{"formula": "fcc Cu", "case": "+3% [111] uniaxial strain, lateral dimensions fixed", "xc": "r2SCAN meta-GGA", "basal-plane ρλ [10⁻¹⁶ Ω m²]": 6.701, "bulk resistivity × MFP, c direction [10⁻¹⁶ Ω m²]": 6.774, "E(ε) − E(0) [meV per atom]": 7.695, "uniaxial normal stress (compression negative) [GPa]": 7.184}
{"formula": "MgS2TeZn2", "sg": "P3m1", "case": "keeping the CdZn2S2Te lattice", "xc": "DFT (PBEsol)", "effective mass of electrons [m_0]": 0.14}
{"formula": "AlB3P4", "sg": "P3m1", "xc": "DFT (PBEsol)", "cell volume per atom [Å³ per atom]": 13.4}
{"formula": "Li4Zn4PN3", "sg": "P-43m", "xc": "DFT (PBEsol)", "polycrystalline transverse sound velocity [km s⁻¹]": 3.584, "elastic Debye temperature θD [K]": 534.0}
{"formula": "LaRhGa3", "sg": "I4mm", "xc": "r2SCAN meta-GGA", "K0 [GPa]": 92}
{"formula": "fluorite-type AuIn2", "case": "under 3 GPa", "xc": "DFT (PBEsol)", "lattice parameter along the a axis [Å]": 6.445, "D_calc [g/cm³]": 10.58, "avg. NN distance rNN [Å]": 2.791, "shortest In–X distance (X in the first shell) [Å]": 2.791, "longest In bond length in the first coordination shell [Å]": 2.791, "volume change [%]": -3.545, "lab value": "AuIn2 (C1 (fluorite or antifluorite type), Fm-3m) at ambient pressure: a = 6.5 Å; AuIn2 (Fm-3m) at ambient pressure: density = 10.3 g/cm³"}
{"formula": "MgPb2S2Se", "sg": "P-3m1", "case": "keeping the Pb2CdS2Se lattice", "xc": "DFT-LDA", "calculated bandgap [eV]": 0.32}
{"formula": "half-Heusler GeNiTi", "sg": "F-43m", "xc": "DFT-LDA", "remark": "without LO-TO splitting", "highest phonon wavenumber at q = 0 (without LO–TO splitting) [1/cm]": 296}
{"formula": "NiAs-type PV", "xc": "DFT (PBEsol)", "heat of formation [eV atom⁻¹]": -0.93, "lab value": "formation enthalpy = -255.2 kJ/mol (298 K)"}
{"formula": "NbMo", "sg": "Pm-3m", "xc": "optB88-vdW", "remark": "without LO-TO splitting", "highest phonon wavenumber at q = 0 (without LO–TO splitting) [1/cm]": 247}
{"formula": "AuCd-type MoPt", "xc": "DFT (PBEsol)", "heat of formation [eV atom⁻¹]": -0.36}
{"formula": "AlAsIn2P2", "sg": "I-4m2", "xc": "DFT (PBEsol)", "effective mass of electrons [m_0]": 0.08}
{"formula": "rutile O2Os", "case": "(001) plane strained biaxially by +2%", "xc": "DFT (PBEsol)", "bulk resistivity × MFP, c direction [10⁻¹⁶ Ω m²]": 11.82, "E(ε) − E(0) [meV per atom]": 12.08, "mean in-plane stress σ∥ (positive = tensile) [GPa]": 8.371}
{"formula": "wurtzite AlN", "sg": "P63mc", "case": "at 4.5 GPa", "xc": "DFT (PBE)", "effective mass of electrons [m_0]": 0.30}
{"formula": "Al2GaP3", "sg": "I-4m2", "xc": "DFT (PBEsol)", "frequency of the lowest Γ-point optical mode (negative values denote imaginary frequencies) [1/cm]": 107.1, "lattice thermal conductivity (κxx + κyy + κzz)/3 at 300 K [W/mK]": 39.33, "basal-plane (⊥ c) lattice thermal conductivity at T = 300 K [W/mK]": 43.85, "κl,avg (300 K, no isotope scattering) [W/mK]": 40.13}
{"formula": "Al4CoNi3", "sg": "Im-3m", "xc": "DFT-LDA", "remark": "doubtful: it includes the strain energy of another functional's geometry", "ΔH_mix relative to NiAl (Pm-3m) and CoAl (Pm-3m) [meV per atom]": 15.80}
{"formula": "AgAuSn2", "sg": "P-3m1", "xc": "DFT (PBEsol)", "frequency of the lowest Γ-point optical mode (negative values denote imaginary frequencies) [1/cm]": 68.86, "basal-plane resistivity due to electron-phonon scattering at 300 K [μΩ cm]": 9.762, "phonon-limited resistivity along the c axis at 300 K [μΩ cm]": 15.16, "electron-phonon coupling constant λ": 0.494, "mean free path le of conduction electrons at 300 K [nm]": 10.30}
{"formula": "hexagonal B2Mg", "xc": "DFT (PBEsol)", "remark": "doubtful", "resistivity ρ at 300 K [μΩ cm]": 5.9, "lab value": "resistivity = 9.6 μΩ cm (polycrystal, 300 K)"}
{"formula": "rhombohedral BaO3Ti", "case": "biaxially strained by +1.5% in the (0001) plane, cell otherwise fixed", "xc": "rigid-ion Morse (force field)", "remark": "doubtful", "E(ε) − E(0) [meV per atom]": 7.033, "mean in-plane stress σ∥ (positive = tensile) [GPa]": 5.685}
{"formula": "LaLuV2O8", "sg": "I-4m2", "xc": "DFT-LDA", "heat of formation [eV atom⁻¹]": -3.29}
{"formula": "As2BGa", "sg": "P-4m2", "case": "(001) plane strained biaxially by -2%", "xc": "PBEsol0", "remark": "doubtful: the step to a band edge, which was taken from another method's bands, may not hold here", "calculated bandgap [eV]": 1.23}
{"formula": "ordered W0.6Mo0.4", "sg": "I4/mmm", "xc": "revPBE", "cell volume per atom [Å³ per atom]": 16.2}
{"formula": "HfTa2C3", "sg": "I4/mmm", "xc": "DFT-LDA", "cell volume per atom [Å³ per atom]": 11.2}
{"formula": "ordered Al0.5Ga0.5F3", "sg": "R-3", "xc": "DFT (PBEsol)", "low-frequency dielectric constant": 5.6}